[PBEsol+DMFT] MoPt5 (#189): calculated energy band gap = 0.00 eV
[r²SCAN] CsMg2Zn2As3 (#115), neutral interstitial Ar (Ar_{i}), 32-atom cell: calculated width of the largest electronic gap close to E_F = 1.389 eV, calculated electronic gap between occupied and empty levels = 1.389 eV
[GGA-PBEsol] Pt2ZnGa2, (100)-oriented film, about 14 Å thick (on the ordered crystal's own axes), with Sn for the outermost Ga: work function Φ = 4.76 eV
[GGA-PBEsol] Cs2SCl4Br2 (#139), substitutional I on the Br site (I_{Br}), 1 in 8: calculated width of the largest electronic gap close to E_F = 1.680 eV, calculated electronic gap between occupied and empty levels = 1.680 eV
[rev-vdW-DF2] MgCd5S2Te4 (#8), neutral vacant S site (Va_{S}) (next to 2 Cd and 2 Mg), 24-atom cell, from the pure elements (remark: doubtful: it includes the strain energy of another functional's geometry): E_f = 3.09 eV
[PBEsol+DMFT] Pt2Ni3 (#139), (101)-oriented surface, 7.9 Å film: maximum long-time d-shell magnetic moment in the paramagnetic phase = 0.750 Bohr magnetons, max. instantaneous d moment = 1.057 Bohr magnetons, m*/m_band = 2.263
[r²SCAN] MgY2Cu2 (P4/mbm), (100) surface, 3.8 Å film: work function Φ = 3.03 eV
[HSEsol] Ni10PbSiAs2 (#139) (remark: doubtful: the cell and its end members may not have kept one structure): mixing enthalpy with respect to P4/mmm Ni5PbAs and P4/mmm Ni5SiAs = 25.74 meV atom⁻¹
[DD-PBE0] β-InSe (P63/mmc), Nb substituting for In, 1 in 16: calculated width of the largest electronic gap close to E_F = 0.970 eV, calculated electronic gap between occupied and empty levels = 0.970 eV, total magnetization of the cell = 2 Bohr magnetons, maximum atom-resolved spin moment = 1.293 Bohr magnetons [measured: undoped InSe (P63/mmc): band gap 1.27 eV (300 K, optical absorption)]
[GGA-PBEsol] NaRhSe2 (#160) (remark: doubtful): static k value = 19.2
[PBEsol+DMFT] Rb2P2MnS6 (#14), (010)-oriented surface, 12.2 Å film: calculated energy band gap = 3.08 eV
[LDA] Sb6S4Se2Te3 (Cm) (remark: doubtful: the gap is so narrow that the bands may be inverted): electron band mass = 0.23 m0
[GGA-PBEsol] Ir4Al, (100) film, about 9 Å thick ({310} on the underlying cubic axes), with Cu for the outermost Ir: calculated energy band gap = 0.00 eV
[HSE] Zr5Ge3 (#193): density of states within about 0.4 eV of the Fermi energy = 0.357 states/eV per atom
[r2SCAN+D3(BJ)] InAl3PAs3 (P3m1), (11-20) surface, 8.1 Å film: calculated E_g (direct) = 2.011 eV
[r²SCAN] MgMn2P2O8F2 (#1), neutral vacant F site (Va_{F}) (next to 1 Mg and 1 Mn), 30-atom cell, from the pure elements: E_f = 4.28 eV
[GGA-PBEsol] RbZn4As3 (P4/mmm), neutral F interstitial, 32-atom cell, from the pure elements: E_f = -2.35 eV
[HSE] Sc2S3 (#70), (001)-oriented surface, 21.8 Å film: calculated energy band gap = 2.14 eV [measured: bulk Sc2S3 (Fddd): band gap 2.8 eV]
[r²SCAN] Fr2AgSbCl6 (#225), neutral interstitial O (O_{i}), 30-atom cell: maximum change in position of a host atom = 0.290 Å
[r²SCAN] Sr3Zn8Ga3 (#12), neutral interstitial B (B_{i}), 28-atom cell: maximum change in position of a host atom = 1.864 Å
[GGA-PBEsol] AuCuSnBi (#156), (11-20)-oriented surface, 8.7 Å film: density of states within about 0.2 eV of the Fermi energy = 0.454 states/eV per atom
[HSE] TaW3Mo4 (#71), (010)-oriented surface, 8.9 Å film (remark: doubtful: it includes the strain energy of another functional's geometry): surface energy = 3.42 J/m2
[HSE] Mg2Cd4Se2S3Te (Cm): density = 4.461 g/cc, average nearest-neighbour interatomic distance = 2.548 Å, a-axis lattice constant = 22.07 Å, unit-cell edge length b = 4.261 Å, unit-cell edge length c = 7.392 Å, lattice parameter β (conventional cell) = 109.5 degrees
[r2SCAN+SOC] Ti2W (#164), neutral vacant Ti site (Va_{Ti}), 27-atom cell: density of states within about 0.4 eV of the Fermi energy = 1.294 states/eV per atom